Computed values

LiF, neutral native fluorine interstitial, supercell size: 32 atoms, chemical potential limit: Li-rich by LDA (remark: doubtful: it includes the strain energy of another functional's geometry) -> formation energy 8.05 eV
Ti2CoNiSi8 (Cmmm, #65), zirconium substitutional on titanium, 1 out of 4 by LDA (remark: doubtful: it includes the strain energy of another functional's geometry) -> substitution energy -0.02 eV
rutile (TiO2) by PBE -> volume 10.7 Å³ per atom [experiment: volume 10.40 Å³/atom (diffraction)]
SnSi4C5 (I-4m2, #119) by HSE06@PBE -> calculated band gap 1.96 eV
Hg3Zn3Te2SSe3 (P31m, #157) by Stillinger-Weber (force field) -> bulk modulus 62 GPa
Si2CN4 (Aea2, #41), neutral silicon-site vacancy, 28-atom supercell by PBE (remark: doubtful) -> largest spin moment on one atom 0.556 μB
ZnSiN2 (R3m) by PET-OMAD-S+D3(BJ) (machine-learned potential) -> formation energy -0.69 eV per atom
Al5P3As2(11-20) slab (R3m, #160), slab thickness = 5.9 Å by HSE03 -> calculated smallest direct gap 0.819 eV
A-type Y2O3 (P-3m1), (11-20) surface, 7.3 Å film by HSE06@PBE -> electron affinity 1.39 eV [experiment: Y2O3 (Ia-3): electron affinity 1.84 eV]
pyrite-type MgTe2 (Pa-3) by CHGNet 0.3.0 (machine-learned potential) -> volume 30.2 Å³ per atom [experiment: volume 28.89 Å³/atom (diffraction)]
trigonal Te(0001) slab (P3121, #152), slab thickness = 15.9 Å by PBEsol+SOC -> work function 4.80 eV [experiment: Te (P3121): work function 4.7 eV (polycrystal, preferred literature value)]
3R-CuInO2, cobalt substitutional on copper, 1 out of 7 by r2SCAN -> net spin moment of the cell 2.074 μB, largest spin moment on one atom 2.061 μB